{"compound": "cubic Co3MnTe4", "space_group": "#215", "method": "r2SCAN", "volume per atom [A^3/atom]": 26.2}
{"compound": "monoclinic AgCoTe4", "space_group": "#12", "method": "r²SCAN+rVV10", "volume per atom [A^3/atom]": 24.9}
{"compound": "rhombohedral CsAgRu2O8", "space_group": "#148", "method": "r2SCAN", "volume per atom [A^3/atom]": 17.7}
{"compound": "monoclinic CsIn4I5", "space_group": "#12", "method": "r²SCAN+rVV10", "volume per atom [A^3/atom]": 43.7}
{"compound": "monoclinic Ge3S2Cl2", "space_group": "#12", "method": "r²SCAN+rVV10", "volume per atom [A^3/atom]": 22.8}
{"compound": "Na2AgP2O7", "space_group": "C2/c", "method": "r2SCAN", "volume per atom [A^3/atom]": 13.4}
{"compound": "tetragonal Sr2Ga3Al4Sn", "space_group": "#115", "method": "r2SCAN", "volume per atom [A^3/atom]": 22.5}
{"compound": "orthorhombic Mg3Rh5", "space_group": "#65", "method": "r2SCAN", "volume per atom [A^3/atom]": 14.5}
{"compound": "triclinic C6H15Cl3N3P3", "space_group": "#2", "method": "r²SCAN+rVV10", "volume per atom [A^3/atom]": 11.1, "measured": "volume 11.81 Å³/atom (180 K, diffraction)"}
{"compound": "Ta4GaC2S", "space_group": "P-6m2", "method": "r2SCAN", "volume per atom [A^3/atom]": 13.9}
{"compound": "tetragonal CsTl2CuCl5", "space_group": "#97", "method": "r²SCAN+U+rVV10", "volume per atom [A^3/atom]": 28.6}
{"compound": "monoclinic BaHfGeO5", "space_group": "#15", "method": "r2SCAN", "volume per atom [A^3/atom]": 14.9}
{"compound": "CrHf3Se8", "space_group": "R-3m", "method": "r²SCAN+rVV10", "volume per atom [A^3/atom]": 24.6}
{"compound": "TiNbSnN", "space_group": "P-6m2", "method": "r2SCAN", "volume per atom [A^3/atom]": 15.0}
{"compound": "Ti2Cr3Si4", "space_group": "P21/c", "method": "r2SCAN", "volume per atom [A^3/atom]": 13.2}
{"compound": "trigonal V4MoMn", "space_group": "#164", "method": "r2SCAN", "volume per atom [A^3/atom]": 13.6}
{"compound": "C9H11Br2NO5", "space_group": "P-1", "method": "r²SCAN+rVV10", "volume per atom [A^3/atom]": 10.0}
{"compound": "hexagonal Sc6Ru5Al7", "space_group": "#193", "method": "r2SCAN", "volume per atom [A^3/atom]": 16.7}
{"compound": "monoclinic NiRhPt", "space_group": "#8", "method": "r2SCAN", "volume per atom [A^3/atom]": 13.4}
{"compound": "tetragonal La2Pd9Ag", "space_group": "#123", "method": "r2SCAN", "volume per atom [A^3/atom]": 17.6}
{"compound": "tetragonal ZrTiGe", "space_group": "#139", "method": "r2SCAN", "volume per atom [A^3/atom]": 18.3}
{"compound": "orthorhombic GdFeC2", "space_group": "#38", "method": "r2SCAN", "volume per atom [A^3/atom]": 12.8}
{"compound": "ZrIr3B2", "space_group": "P6/mmm", "method": "r2SCAN", "volume per atom [A^3/atom]": 12.9}
{"compound": "tetragonal TaNb2In", "space_group": "#123", "method": "r2SCAN", "volume per atom [A^3/atom]": 18.8}
{"compound": "cubic cobalt chloride", "space_group": "#217", "method": "r²SCAN+U+rVV10", "volume per atom [A^3/atom]": 32.0, "measured": "CoCl2 (R-3m): volume 21.09 Å³/atom (diffraction)"}
{"compound": "tetragonal zinc bromide", "space_group": "#142", "method": "r²SCAN+rVV10", "volume per atom [A^3/atom]": 28.6, "measured": "volume 29.42 Å³/atom (diffraction)"}
{"compound": "rhombohedral Ag3CuO2", "space_group": "#166", "method": "r2SCAN", "volume per atom [A^3/atom]": 16.6}
{"compound": "hexagonal Hf6CrBi2", "space_group": "#189", "method": "r2SCAN", "volume per atom [A^3/atom]": 21.9}
{"compound": "Tb3Au3Sb4", "space_group": "I-43d", "method": "r2SCAN", "volume per atom [A^3/atom]": 24.3}
{"compound": "tetragonal HgSnBi2", "space_group": "#123", "method": "r²SCAN+rVV10", "volume per atom [A^3/atom]": 28.2}
{"compound": "tetragonal YCuSb2", "space_group": "#129", "method": "r2SCAN", "volume per atom [A^3/atom]": 22.9}
{"compound": "Na2EuInSb2", "space_group": "Pmc21", "method": "r²SCAN+rVV10", "volume per atom [A^3/atom]": 29.7}